* GaNbTa (space group I4mm, No. 107): DFT-r2SCAN unit cell dimension a 3.420 angstrom, c 8.751 angstrom, density 11.15 g/cm3, mean nearest-neighbour (NN) spacing 2.817 angstrom, average distance between Ta and its 10 nearest neighbours 2.844 angstrom
* Cr<sub>3</sub>N (space group P6<sub>3</sub>22, No. 182): DFT-PBEsol unit cell dimension a 4.614 angstrom, c 4.288 angstrom, density 7.141 g/cm3, mean nearest-neighbour (NN) spacing 1.893 angstrom, average distance between Cr and its 2 nearest neighbours 1.893 angstrom
* NiCoHfSi<sub>3</sub> (space group R3m, No. 160): DFT-r2SCAN unit cell dimension a 3.861 angstrom, c 20.04 angstrom, density 7.323 g/cm3, mean nearest-neighbour (NN) spacing 2.345 angstrom, average distance between Co and its 8 nearest neighbours 2.373 angstrom
* ZnGa<sub>2</sub>Se<sub>4</sub> (zinc gallium selenide) (space group P-42m, No. 111): DFT-HSE06 unit cell dimension a 5.468 angstrom, c 5.659 angstrom, density 5.109 g/cm3, mean nearest-neighbour (NN) spacing 2.435 angstrom, average distance between Se and its 3 nearest neighbours 2.443 angstrom; vs measured: ZnGa2Se4 (phase not stated): density = 5.21 g/cm³ (structure assignment uncertain)
* Ni3HgAl2 (space group P4/mmm): DFT-r2SCAN unit cell dimension a 2.898 angstrom, c 9.223 angstrom, density 9.233 g/cm3, mean nearest-neighbour (NN) spacing 2.501 angstrom, average distance between Al and its 8 nearest neighbours 2.463 angstrom
* InFe<sub>2</sub> (space group P-3m1, No. 164): DFT-PBEsol unit cell dimension a 4.219 angstrom, c 2.729 angstrom, density 8.942 g/cm3, mean nearest-neighbour (NN) spacing 2.553 angstrom, average distance between In and its 14 nearest neighbours 2.791 angstrom
* rhombohedral barium titanate (space group R3m, No. 160): DFT-HSE06 unit cell dimension a 5.662 angstrom, c 6.978 angstrom, density 5.995 g/cm3, mean nearest-neighbour (NN) spacing 2.043 angstrom, average distance between Ti and its 6 nearest neighbours 2.012 angstrom; vs measured: a = 5.655, c = 6.953 Å (diffraction); BaTiO3 (tetragonal, P4mm): density = 6.08 g/cm³ (293 K)
* NbZrCN (space group Pmma, No. 51): DFT-r2SCAN unit cell dimension a 5.426 angstrom, lattice parameter b 3.132 angstrom, c 5.491 angstrom, density 7.479 g/cm3, mean nearest-neighbour (NN) spacing 2.250 angstrom, average distance between Nb and its 6 nearest neighbours 2.269 angstrom
* AlB2-type yttrium disilicide: DFT-r2SCAN unit cell dimension a 4.081 angstrom, c 3.981 angstrom, density 4.195 g/cm3, mean nearest-neighbour (NN) spacing 2.599 angstrom, average distance between Si and its 3 nearest neighbours 2.356 angstrom; vs measured: a = 3.83, c = 4.14 Å (diffraction), density = 4.265 g/cm³ (hexagonal, X-ray)
* TaSe<sub>2</sub> (tantalum diselenide), freestanding sheet: r²SCAN+D3(BJ) unit cell dimension a 3.495 angstrom, mean nearest-neighbour (NN) spacing 2.593 angstrom, thickness between the outermost atoms 3.257 angstrom
* Ag<sub>2</sub>BrI, freestanding sheet: r²SCAN+D3(BJ) unit cell dimension a 4.379 angstrom, mean nearest-neighbour (NN) spacing 2.777 angstrom, thickness between the outermost atoms 4.068 angstrom
* La<sub>4</sub>GePTe<sub>2</sub> (space group Cmmm, No. 65): DFT-r2SCAN unit cell dimension a 8.982 angstrom, lattice parameter b 12.65 angstrom, c 4.489 angstrom, density 5.954 g/cm3, mean nearest-neighbour (NN) spacing 3.157 angstrom, average distance between La and its 6 nearest neighbours 3.171 angstrom
* IrErSi<sub>3</sub> (space group I4mm, No. 107): DFT-PBEsol unit cell dimension a 4.134 angstrom, c 9.797 angstrom, density 8.800 g/cm3, mean nearest-neighbour (NN) spacing 2.472 angstrom, average distance between Si and its 4 nearest neighbours 2.456 angstrom
* FeMnMo<sub>2</sub>V<sub>4</sub> (space group Pmm2, No. 25): DFT-PBEsol unit cell dimension a 2.943 angstrom, lattice parameter b 4.161 angstrom, c 8.319 angstrom, density 8.255 g/cm3, mean nearest-neighbour (NN) spacing 2.482 angstrom, average distance between Mo and its 14 nearest neighbours 2.750 angstrom
* Cu<sub>2</sub>AgI<sub>4</sub> (space group P-42m, No. 111): DFT-r2SCAN unit cell dimension a 5.988 angstrom, c 6.354 angstrom, density 5.413 g/cm3, mean nearest-neighbour (NN) spacing 2.621 angstrom, average distance between I and its 3 nearest neighbours 2.659 angstrom
* tetragonal Al3BiTe2 (space group No. 139): DFT-r2SCAN unit cell dimension a 4.147 angstrom, c 17.61 angstrom, density 5.980 g/cm3, mean nearest-neighbour (NN) spacing 2.899 angstrom, average distance between Bi and its 6 nearest neighbours 2.930 angstrom